Calculated properties

formula  space group  system  theory  result  measured
φ-AgIn2  I4/mcm  -  r2SCAN  lattice constant a 6.853 Å; lattice constant c 5.735 Å; density 8.323 g/cm³; mean distance to the nearest neighbour 2.930 Å; shortest distance from In to its first shell of neighbours 2.962 Å; longest distance from In to its first shell of neighbours 3.007 Å  a = 6.883, c = 5.615 Å (CuAl2 type)
ZnNbF6  #149  +1.6% isotropic strain within the (0001) plane  r2SCAN  lattice constant a 5.037 Å; lattice constant c 4.737 Å; density 4.343 g/cm³; mean distance to the nearest neighbour 1.992 Å; shortest distance from Nb to its first shell of neighbours 1.987 Å; longest distance from Nb to its first shell of neighbours 1.987 Å  -
Co3CuAl4  #123  -  r2SCAN  lattice constant a 2.824 Å; lattice constant c 11.69 Å; density 6.206 g/cm³; mean distance to the nearest neighbour 2.459 Å  -
Hf3SSe4Te  P3m1  +1% uniaxial strain along [11-20]  r2SCAN+D3(BJ)  lattice constant a 3.765 Å; lattice constant c 18.77 Å; density 7.245 g/cm³; mean distance to the nearest neighbour 2.660 Å; shortest distance from Te to its first shell of neighbours 2.865 Å; longest distance from Te to its first shell of neighbours 2.874 Å  -
VNICl3  P-1  -  rVV10  lattice constant a 5.983 Å; lattice constant b 7.689 Å; lattice constant c 8.130 Å; density 3.196 g/cm³; mean distance to the nearest neighbour 2.045 Å  -
Ba3Lu4O9  #155  -  r2SCAN  lattice constant a 5.999 Å; lattice constant c 24.89 Å; density 8.063 g/cm³; mean distance to the nearest neighbour 2.269 Å; shortest distance from Ba to its first shell of neighbours 2.701 Å; longest distance from Ba to its first shell of neighbours 2.803 Å  -
FePtNi  I4mm  +0.8% biaxial strain in the (110) plane  r2SCAN  lattice constant a 2.687 Å; lattice constant c 10.70 Å; density 13.32 g/cm³; mean distance to the nearest neighbour 2.540 Å; shortest distance from Fe to its first shell of neighbours 2.487 Å; longest distance from Fe to its first shell of neighbours 2.687 Å  -
orthorhombic PtGe  -  +1.5% isotropic strain within the (001) plane  r2SCAN  lattice constant a 5.862 Å; lattice constant b 3.773 Å; lattice constant c 6.022 Å; density 13.35 g/cm³; mean distance to the nearest neighbour 2.487 Å; shortest distance from Pt to its first shell of neighbours 2.487 Å  PtGe (Pnma): a = 5.75, b = 3.72, c = 6.11 Å (powder, X-ray diffraction, on the paper's own axes)
Ga3AlP2Sb2  R3m  +2.4% uniaxial strain along [11-20]  r2SCAN  lattice constant a 4.111 Å; lattice constant c 40.15 Å; density 4.521 g/cm³; mean distance to the nearest neighbour 2.460 Å; shortest distance from Ga to its first shell of neighbours 2.368 Å; longest distance from Ga to its first shell of neighbours 2.655 Å  -
Sc2ZrGaN  #123  -  r2SCAN  lattice constant a 4.354 Å; lattice constant c 4.445 Å; density 5.218 g/cm³; mean distance to the nearest neighbour 2.367 Å  -
Zr3S2Se4  #146  -  r2SCAN+D3(BJ)  lattice constant a 6.489 Å; lattice constant c 18.25 Å; density 4.893 g/cm³; mean distance to the nearest neighbour 2.617 Å; shortest distance from Zr to its first shell of neighbours 2.560 Å; longest distance from Zr to its first shell of neighbours 2.696 Å  -
ordered Ge0.5Si0.5C  #187  -  r2SCAN+D3(BJ)  lattice constant a 3.147 Å; lattice constant c 6.990 Å; density 3.456 g/cm³; mean distance to the nearest neighbour 1.817 Å; shortest distance from C to its first shell of neighbours 1.817 Å; longest distance from C to its first shell of neighbours 1.817 Å  -
RaAsH  #160  -  r2SCAN  lattice constant a 5.188 Å; lattice constant c 11.14 Å; density 5.794 g/cm³; mean distance to the nearest neighbour 2.030 Å; mean distance from As to its nearest neighbour 1.541 Å  -
BeZn4S4Te  #160  -  r2SCAN  lattice constant a 3.847 Å; lattice constant c 47.36 Å; density 4.320 g/cm³; mean distance to the nearest neighbour 2.294 Å  -
chalcopyrite MgSiAs2  I-42d  -2% biaxial strain in the (110) plane  r2SCAN  lattice constant a 5.905 Å; lattice constant c 10.48 Å; density 3.676 g/cm³; mean distance to the nearest neighbour 2.401 Å; shortest distance from As to its first shell of neighbours 2.339 Å; longest distance from As to its first shell of neighbours 2.611 Å  unstrained MgSiAs2 (I-42d): a = 5.908, c = 10.6 Å
FeRh2In  #123  -  r2SCAN  lattice constant a 3.088 Å; lattice constant c 6.271 Å; density 10.46 g/cm³; mean distance to the nearest neighbour 2.650 Å; shortest distance from In to its first shell of neighbours 2.772 Å; longest distance from In to its first shell of neighbours 3.136 Å  -
LiNb3O8  #8  under 8 GPa pressure  r2SCAN  lattice constant a 12.69 Å; lattice constant b 3.793 Å; lattice constant c 6.579 Å; density 4.561 g/cm³; mean distance to the nearest neighbour 1.856 Å; shortest distance from Li to its first shell of neighbours 1.810 Å  -
TiP2S6  #146  -  HSE06+D3  lattice constant a 5.989 Å; lattice constant c 19.67 Å; density 2.464 g/cm³; mean distance to the nearest neighbour 2.065 Å; mean distance from P to its 4 nearest neighbours 2.052 Å  -
ordered W0.5Mo0.5S1.5Se0.5  #156  -  r2SCAN+D3(BJ)  lattice constant a 3.201 Å; lattice constant c 12.52 Å; density 6.801 g/cm³; mean distance to the nearest neighbour 2.425 Å; shortest distance from Se to its first shell of neighbours 2.519 Å; longest distance from Se to its first shell of neighbours 2.519 Å  -
Cs2NiF5  P4/mmm  -  HSE06  lattice constant a 6.450 Å; lattice constant c 4.125 Å; density 4.059 g/cm³; mean distance to the nearest neighbour 2.165 Å; shortest distance from Cs to its first shell of neighbours 3.111 Å; longest distance from Cs to its first shell of neighbours 3.225 Å  -
Mg3N2  #167  uniaxial strain ε = +0.5% along [0001]  r2SCAN  lattice constant a 5.373 Å; lattice constant c 14.32 Å; density 2.808 g/cm³; mean distance to the nearest neighbour 2.088 Å; shortest distance from Mg to its first shell of neighbours 2.088 Å; longest distance from Mg to its first shell of neighbours 2.198 Å  unstrained Mg3N2 (Mn2O3 type, Ia-3): density 2.712 g/cm³
AuPS2  Pm  -  HSE06+D3  lattice constant a 5.495 Å; lattice constant b 3.215 Å; lattice constant c 5.540 Å; density 5.276 g/cm³; mean distance to the nearest neighbour 2.102 Å; β of the conventional cell 110.1 °  -
RaN2  #15  -  r2SCAN  lattice constant a 7.338 Å; lattice constant b 4.535 Å; lattice constant c 7.535 Å; density 6.970 g/cm³; mean distance to the nearest neighbour 1.728 Å; β of the conventional cell 105.1 °  -
Sn3S5Se  #157  -1.5% isotropic strain within the (0001) plane  r2SCAN+D3(BJ)  lattice constant a 6.289 Å; lattice constant c 6.084 Å; density 4.745 g/cm³; mean distance to the nearest neighbour 2.565 Å; shortest distance from Sn to its first shell of neighbours 2.551 Å; longest distance from Sn to its first shell of neighbours 2.666 Å  -